With OFR2, we obtain for CoNiAs (Pnma) a V/N of 11.9 Å³/atom.

With PBEsol, we obtain for CdSn2Se2Te (I4/mmm) a V/N of 26.6 Å³/atom.

With r2SCAN+D3(BJ), we obtain for C2H6Se6 (P21/c) a V/N of 18.6 Å³/atom.

With CHGNet 0.3.0 (machine-learned potential), we obtain for La2Pd2Ag (Cmmm) a V/N of 24.9 Å³/atom.

Calculations on PdPt4Ni3 (I4/mmm) (+1.5% (110) biaxial strain) with PET-OMat-S (machine-learned potential) yield a V/N of 14.1 Å³/atom.

Calculations on MgMoN2 (P63/mmc) (-1.5% (0001) biaxial strain) with CHGNet 0.3.0+D3(BJ) (machine-learned potential) yield a V/N of 9.5 Å³/atom. Experimentally, unstrained MgMoN2 (P63/mmc) has a volume of 9.68 Å³/atom (298 K, diffraction).

With vdW-DF3-opt1, we obtain for Ti3Ni4Ge4 (Immm) (+0.5% (001) biaxial strain) a V/N of 13.6 Å³/atom.

Calculations on Sc4Bi3Se (Pm-3m) (Immm order with 50% unlike pairs) with r2SCAN yield a V/N of 25.7 Å³/atom.

With PBEsol, we obtain for ZnPtAg3 (Cm) a V/N of 15.7 Å³/atom.

Calculations on LaWO4 (I41/a) with r2SCAN yield a V/N of 14.3 Å³/atom.

Calculations on ZrSnSi2O8 (I-4) with r2SCAN yield a V/N of 9.8 Å³/atom.

With TM, we obtain for La2RhNiB2N2 (P-4m2) a V/N of 13.3 Å³/atom.

With SevenNet-l3i5 (machine-learned potential), we obtain for Zr4TiAl3 (Fmmm) a V/N of 19.6 Å³/atom.

Calculations on ZrNbC (P-3m1) with PBEsol yield a V/N of 15.1 Å³/atom.

With HISS, we obtain for CaSiS3 (Pm-3m) a V/N of 19.0 Å³/atom.

With MACE-MPA-0 (machine-learned potential), we obtain for Pt5Si2 (C2/c) a V/N of 15.2 Å³/atom.

With BLYP, we obtain for Sr4PBr5 (C2/m) a V/N of 39.7 Å³/atom.

Calculations on SrMoF6 (Fm-3m) with PET-OMat-S (machine-learned potential) yield a V/N of 21.6 Å³/atom.

With EAM (force field), we obtain for WAu4 (I4/m) (+1% uniaxial strain along [100]) a V/N of 17.4 Å³/atom.

With r2SCAN+rVV10, we obtain for CO2 (Fm-3m) a V/N of 7.3 Å³/atom. In the lab, CO2 (Pa-3) shows a volume of 14.82 Å³/atom (150 K, diffraction).

With PET-OMat-S (machine-learned potential), we obtain for VPd5 (Cmmm) (-0.8% (100) biaxial strain) a V/N of 14.8 Å³/atom.

With r2SCAN, we obtain for CrPt (Pmma) (-1% biaxial strain in the (001) plane) a V/N of 14.3 Å³/atom.

With PBEsol, we obtain for Ru4NiAl5 (C2/m) a V/N of 12.9 Å³/atom.

With PET-OMat-S (machine-learned potential), we obtain for Rb2PbI4 (C2/m) a V/N of 48.2 Å³/atom.